Calculated properties

r2SCAN+rVV10 shifted to the HSE06 gap predicts that Na2CdBr4 (Cmmm) has a long-wavelength refractive index of 1.80, a high-frequency relative permittivity of 3.22, a real part of the complex refractive index at 589 nm of 1.83, a double refraction at long wavelengths of 0.021, a double refraction for 589 nm light of 0.024 and an Abbe no. of 29.

r2SCAN+U+rVV10 shifted to the HSE06 gap gives CuMnCl6 (C2/m) a long-wavelength refractive index of 2.19, a high-frequency relative permittivity of 4.81, a real part of the complex refractive index at 589 nm of 2.53, a double refraction at long wavelengths of 0.246, a double refraction for 589 nm light of 0.489 and a photon energy at which the direct absorption coefficient reaches 1 μm⁻¹ of 1.81 eV.

r2SCAN shifted to the HSE06 gap predicts that UFe4P12 (Im-3) has a long-wavelength refractive index of 4.17, a high-frequency relative permittivity of 17.4, a real part of the complex refractive index at 589 nm of 5.12, a photon energy at which the direct absorption coefficient reaches 1 μm⁻¹ of 1.49 eV, a theoretical absorption onset relative to the band gap of 0.41 eV and a photon energy at which the direct absorption coefficient reaches 10 μm⁻¹ of 2.08 eV. Experimentally, it has an electronic permittivity of 17 (filled skutterudite, cubic, single crystal, infrared reflectance with Kramers-Kronig analysis).

r2SCAN shifted to the HSE06 gap gives Cs2ZnSn (Cmcm) a long-wavelength refractive index of 3.02, a high-frequency relative permittivity of 9.12, a real part of the complex refractive index at 589 nm of 3.66, a double refraction at long wavelengths of 0.680, a double refraction for 589 nm light of 1.177 and a photon energy at which the direct absorption coefficient reaches 1 μm⁻¹ of 1.13 eV.